vdW-DF2 run on Fe2MnSi (Fm-3m, no. 225) finished: V/N = 11.6 A^3/atom; vs lab value: volume = 10.92 Å³/atom (diffraction)
BLYP run on Fe2Mo3O8 (P6_3mc, no. 186) finished: m_spin(Fe) = 3.33 μ_B, m_spin(Mo) = 0.06 μ_B; vs lab value: ordered moment = 4.6 μB (for Fe, 4.2 K, neutron powder diffraction)